First-principles data

When NaSrZnBi (F-43m, cubic) is calculated with HSEsol, the calculated lowest direct band-gap energy E_dir is 0.392 eV and the directional harmonic mean hole mass ⟨1/mh*⟩⁻¹ is 0.193 mₑ.
We ran HSE on BaSbBiO₆ (P312, trigonal) and found that its calculated lowest direct band-gap energy E_dir is 3.526 eV, its isotropic shear modulus μ (Hill approximation) is 38.41 GPa, its Hill Young's modulus EH is 100.5 GPa, its single-crystal elastic constant C11 is 192.8 GPa, its single-crystal elastic constant C12 is 97.02 GPa and its single-crystal elastic constant C13 is 45.69 GPa.
When ordered In₀.₇₅Al₀.₂₅As (P3m1, trigonal) (+0.75% biaxial strain in the (0001) plane) is calculated with HSE, the calculated lowest direct band-gap energy E_dir is 0.789 eV, the E_strain is 1.258 meV/atom and the mean biaxial stress (tension positive) is 0.984 GPa.
When LaAlTe₂ (Pm, monoclinic) (-3.6% uniaxial strain along [001]) is calculated with HSE, the calculated lowest direct band-gap energy E_dir is 0.818 eV, the E_strain is 12.28 meV/atom and the applied uniaxial stress (σ > 0 for tension) is -3.861 GPa.
When AgCuIn2Te4 (I-42m) is calculated with r2SCAN+D3(BJ)-ATM, the calculated lowest direct band-gap energy E_dir is 0.251 eV.
Experimentally, unstrained SiO2 (P42/mnm) has an optical gap of 8.75 eV (single crystal, 290 K, optical absorption threshold). We ran B3LYP on coesite (silica) (-0.5% biaxial strain in the (010) plane) and found that its calculated lowest direct band-gap energy E_dir is 8.299 eV.
We ran revPBE0 on KBa2BiO5 (Immm) and found that its calculated lowest direct band-gap energy E_dir is 3.735 eV.
When InCdGaF₆ (P312, trigonal) (+1.2% biaxial strain in the (0001) plane) is calculated with HSE, the calculated lowest direct band-gap energy E_dir is 3.887 eV.
We ran HSE on CsRb5Au2Br4 (C2/m) (-1% biaxial strain in the (001) plane) and found that its calculated lowest direct band-gap energy E_dir is 3.764 eV.
We ran r2SCAN+D3(BJ) on Li2AgBiBr6 (R3) and found that its calculated lowest direct band-gap energy E_dir is 3.236 eV.
We ran rSCAN on CsTl2I3 (P-3m1) (on the lattice of CsK2I3) and found that its calculated lowest direct band-gap energy E_dir is 3.029 eV.
We ran HSE on GeTe (Pmn21) and found that its calculated lowest direct band-gap energy E_dir is 1.185 eV.
When PbBiO₂F (P2₁/m, monoclinic) (-1.5% uniaxial strain along [001]) is calculated with r²SCAN, the calculated lowest direct band-gap energy E_dir is 2.880 eV.
In the lab, unstrained Si (Ia-3) shows a band gap of 0.03 eV (far-infrared transmission). We ran HSE on BC8 silicon (+3.6% shear strain between [001] and [110]) and found that its calculated lowest direct band-gap energy E_dir is 0.157 eV, its E_strain is 5.439 meV/atom and its τ_shear is 2.695 GPa.
When Ti₂Pt₂GePb (R3m, rhombohedral) is calculated with r²SCAN, the calculated lowest direct band-gap energy E_dir is 1.227 eV.
Experimentally, ZnS (β, F-43m) has a band gap of 3.54 eV (300 K). We ran PBEsol+U on 9R-ZnS (R3m) and found that its calculated lowest direct band-gap energy E_dir is 2.529 eV.